Calculated properties

| Compound | Space group | System | Method | Result | lab value |
|---|---|---|---|---|---|
| AuBiCl4 | C2/m | - | PBE+D3(BJ) | theoretical density 5.257 g/cm³; mean nearest-neighbour distance 2.695 Å; lattice parameter along the a axis 11.92 Å; b 3.997 Å; lattice parameter c 7.283 Å; angle between the a and c axes of the conventional cell 94.12 deg | - |
| Ca6AuIn | C2/m | - | PBE | theoretical density 3.350 g/cm³; mean nearest-neighbour distance 3.161 Å; lattice parameter along the a axis 12.55 Å; b 5.695 Å; lattice parameter c 8.075 Å; angle between the a and c axes of the conventional cell 108.5 deg | - |
| ZnAuAlO4 | R3m | - | PBEsol | theoretical density 7.392 g/cm³; mean nearest-neighbour distance 1.955 Å; lattice parameter along the a axis 3.321 Å; lattice parameter c 24.94 Å; average Al-site bond length (5 nearest neighbors) 1.905 Å | - |
| ordered Mg0.5Zn0.5O | R-3m | - | rev-vdW-DF2 | theoretical density 4.332 g/cm³; mean nearest-neighbour distance 1.965 Å; lattice parameter along the a axis 3.404 Å; lattice parameter c 27.89 Å; average Mg-site bond length (4 nearest neighbors) 2.012 Å | - |
| AuGaO2 | P63/mmc | - | PBEsol | theoretical density 10.35 g/cm³; mean nearest-neighbour distance 2.018 Å; lattice parameter along the a axis 3.001 Å; lattice parameter c 12.29 Å; average Ga-site bond length (6 nearest neighbors) 1.999 Å | - |
| YSc2In2N5 | Immm | - | PBEsol | theoretical density 6.404 g/cm³; mean nearest-neighbour distance 2.270 Å; lattice parameter along the a axis 3.269 Å; b 4.657 Å; lattice parameter c 16.30 Å; average In-site bond length (6 nearest neighbors) 2.338 Å | - |
| TiPS3 | R-3 | - | PBE+D3(BJ) | theoretical density 3.204 g/cm³; mean nearest-neighbour distance 2.144 Å; lattice parameter along the a axis 5.859 Å; lattice parameter c 18.31 Å; average distance from the S site to its first coordination shell 2.059 Å | - |
| WPd2NiSi2 | P3m1 | - | PBEsol | theoretical density 10.65 g/cm³; mean nearest-neighbour distance 2.523 Å; lattice parameter along the a axis 4.218 Å; lattice parameter c 5.175 Å; average W-site bond length (11 nearest neighbors) 2.677 Å | - |
| Lu2SbBi | R-3m | - | PBEsol | theoretical density 10.12 g/cm³; mean nearest-neighbour distance 3.022 Å; lattice parameter along the a axis 4.289 Å; lattice parameter c 21.03 Å; average Sb-site bond length (6 nearest neighbors) 3.009 Å | - |
| Pb2SnTiO6 | P4/mmm | - | PBE | theoretical density 8.474 g/cm³; mean nearest-neighbour distance 2.155 Å; lattice parameter along the a axis 4.058 Å; lattice parameter c 8.055 Å; average Sn-site bond length (6 nearest neighbors) 2.050 Å | - |
| SbCrN | P4/nmm | - | PBE | theoretical density 6.273 g/cm³; mean nearest-neighbour distance 2.010 Å; lattice parameter along the a axis 3.375 Å; lattice parameter c 8.728 Å; average Sb-site bond length (5 nearest neighbors) 2.473 Å | - |
| MgAg2SiTe4 | Fmm2 | - | PBEsol | theoretical density 5.307 g/cm³; mean nearest-neighbour distance 2.625 Å | - |
| ordered Mg0.25Hg0.75Te | Cm | - | PBEsol | theoretical density 6.851 g/cm³; mean nearest-neighbour distance 2.809 Å; lattice parameter along the a axis 17.03 Å; b 4.604 Å; lattice parameter c 7.944 Å; angle between the a and c axes of the conventional cell 117.8 deg | - |
| ordered NiGe0.25Si0.75 | Pm | - | PBE | theoretical density 6.440 g/cm³; mean nearest-neighbour distance 2.305 Å; lattice parameter along the a axis 5.257 Å; b 3.369 Å; lattice parameter c 5.702 Å; angle between the a and c axes of the conventional cell 90.05 deg | - |
| A15 V3Sb | - | - | r2SCAN | theoretical density 7.706 g/cm³; mean nearest-neighbour distance 2.527 Å; lattice parameter along the a axis 4.910 Å; average Sb-site bond length (12 nearest neighbors) 2.745 Å | a = 4.941 Å (A15) |
| zinc-blende ZnS | F-43m | -1.5% biaxial strain in the (001) plane | PBEsol | theoretical density 4.264 g/cm³; mean nearest-neighbour distance 2.310 Å; shortest S–X distance (X in the first shell) 2.310 Å; distance from S to its farthest first-shell neighbor 2.310 Å; ε⊥ (normal to the (001) plane) 1.843 % | unstrained ZnS (sphalerite, F-43m): density 4 g/cm³ (natural, 1.18 wt% Fe) |
| NaCl-type tin selenide | - | uniaxial strain ε = -0.75% along [001] | PBEsol | theoretical density 6.313 g/cm³; mean nearest-neighbour distance 2.947 Å; shortest Sn–X distance (X in the first shell) 2.947 Å; distance from Sn to its farthest first-shell neighbor 2.970 Å; average strain perpendicular to the loading direction 0.053 % | unstrained SnSe (Pnma): density 6.18 g/cm³ (theoretical (fully dense) density) |
| Mg3Sb2P4 | P-43m | under biaxial strain of +2.4% in the (001) plane | PBEsol | theoretical density 3.155 g/cm³; mean nearest-neighbour distance 2.650 Å; shortest Sb–X distance (X in the first shell) 2.641 Å; distance from Sb to its farthest first-shell neighbor 2.682 Å; ε⊥ (normal to the (001) plane) -2.963 % | - |
| Fe2PI | R-3m | - | PBEsol | theoretical density 7.270 g/cm³; mean nearest-neighbour distance 2.369 Å; lattice parameter along the a axis 3.517 Å; lattice parameter c 17.24 Å; average Fe-site bond length (3 nearest neighbors) 2.205 Å | - |
| ordered SrZr0.5Ti0.5O3 | P4/mmm | ordered, space group P4/mmm, 33% unlike pairs | PBEsol | theoretical density 5.245 g/cm³; mean nearest-neighbour distance 2.131 Å | - |
| Ag9InGeBi | P3m1 | - | PBE | theoretical density 9.743 g/cm³; mean nearest-neighbour distance 2.945 Å; lattice parameter along the a axis 6.050 Å; lattice parameter c 7.351 Å; average Ge-site bond length (12 nearest neighbors) 2.981 Å | - |
| ordered Sr0.5Ca0.5HfO3 | I-42m | - | LDA | theoretical density 7.570 g/cm³; mean nearest-neighbour distance 2.136 Å; lattice parameter along the a axis 5.585 Å; lattice parameter c 8.166 Å; average Hf-site bond length (6 nearest neighbors) 2.049 Å | - |
| TaCo3 | P63/mmc | at a pressure of 5 GPa | PBEsol | theoretical density 13.11 g/cm³; mean nearest-neighbour distance 2.435 Å; minimum pair distance r_min around Co sites 2.402 Å | TaCo3 (α, Cu3Au type, Pm-3m) at ambient pressure: density 12.25 g/cm³ (X-ray density, metastable phase, X-ray diffraction) |
| BiPSeTe2 | R3m | - | PBE+D3(BJ) | theoretical density 7.045 g/cm³; mean nearest-neighbour distance 2.864 Å; lattice parameter along the a axis 4.047 Å; lattice parameter c 28.62 Å; average P-site bond length (6 nearest neighbors) 2.765 Å | - |
| HfWC2 | Fd-3m | - | PBE | theoretical density 14.13 g/cm³; mean nearest-neighbour distance 2.229 Å; lattice parameter along the a axis 8.989 Å | - |
| zinc-blende CdS | F-43m | - | PBE | theoretical density 4.606 g/cm³; mean nearest-neighbour distance 2.567 Å; lattice parameter along the a axis 5.928 Å; average S-site bond length (4 nearest neighbors) 2.567 Å | density 4.82 g/cm³ (cubic), a = 5.833 Å (diffraction) |
| MgAl2HfO6 | R32 | - | r2SCAN | theoretical density 6.261 g/cm³; mean nearest-neighbour distance 1.904 Å; lattice parameter along the a axis 5.098 Å; lattice parameter c 12.47 Å; average Mg-site bond length (12 nearest neighbors) 2.578 Å | - |
| delafossite copper indium oxide | R-3m | - | r2SCAN | theoretical density 6.350 g/cm³; mean nearest-neighbour distance 1.923 Å; lattice parameter along the a axis 3.311 Å; lattice parameter c 17.38 Å; average In-site bond length (6 nearest neighbors) 2.187 Å | a = 3.292, c = 17.388 Å (diffraction) |
| Pd3In4Sn | P4mm | - | PBE+D3(BJ) | theoretical density 9.388 g/cm³; mean nearest-neighbour distance 2.845 Å; lattice parameter along the a axis 3.215 Å; lattice parameter c 15.36 Å; average distance from the Pd site to its first coordination shell 2.990 Å | - |
| In2B3N5 | C2 | - | PBEsol | theoretical density 5.936 g/cm³; mean nearest-neighbour distance 1.614 Å; lattice parameter along the a axis 8.140 Å; b 4.815 Å; lattice parameter c 5.712 Å; angle between the a and c axes of the conventional cell 123.9 deg | - |
| Al2LuScO6 | P-6m2 | - | PBEsol | theoretical density 5.225 g/cm³; mean nearest-neighbour distance 2.037 Å; lattice parameter along the a axis 3.340 Å; lattice parameter c 12.16 Å; average Al-site bond length (6 nearest neighbors) 2.110 Å | - |
| BAl5N6 | R3 | - | PBE | theoretical density 3.256 g/cm³; mean nearest-neighbour distance 1.770 Å; lattice parameter along the a axis 5.269 Å; lattice parameter c 14.62 Å; average B-site bond length (4 nearest neighbors) 1.656 Å | - |